First-principles data

* Co3F10 (space group P-1): r²SCAN+U computed band gap 1.43 eV
* NiAgO2 (space group P21/c): r²SCAN+U computed band gap 0.00 eV
* CuLi2F4 (space group Cmce): r2SCAN meta-GGA computed band gap 1.18 eV
* BaCsF3 (space group Pnma): GW (G0W0 from r²SCAN) computed band gap 9.48 eV
* PuBa2PoO6 (space group C2/m): HSE06 hybrid DFT computed band gap 2.89 eV
* CuLi2Sb (space group F-43m): HSEsol computed band gap 0.95 eV
* FrTaCl6 (space group P63mc): DD-r²SCANH with spin-orbit coupling computed band gap 6.10 eV
* chalcopyrite SnZnAs2 (space group I-42d): HSE06 hybrid DFT computed band gap 0.70 eV; vs measured: band gap 0.7 eV (polycrystal, thermal gap from Arrhenius slope of high-temperature conductivity)